Calculated properties

compound  symmetry  system  functional  remark  result  measured
Mo3SSe3Te2  Cm, No. 8  sheet, 1L  PBE+D3(BJ)  -  mean nearest-neighbour (NN) spacing 2.526 Å; z_max − z_min of the atomic positions 3.715 Å; lattice parameter a 3.337 Å; lattice constant b 17.25 Å  -
NiPt3GeSi3  Pm  -  PET-OMat-S (machine-learned potential)  -  bulk modulus B_0 159 GPa  -
α-SnSe  Pnma, No. 62  sheet, 3 layers thick  r²SCAN+rVV10  -  conduction band minimum below the vacuum level 3.59 eV  SnSe (orthorhombic (GeS-type, Pnma)): electron affinity = 4.03 eV ((100) face, photoemission plus optical absorption)
NbWS2Se2  P3m1  neutral S vacancy (next to 3 W), 24-atom cell, from the pure elements  DFT-PBEsol  doubtful: it includes the strain energy of another functional's geometry  energy of formation 3.77 eV  -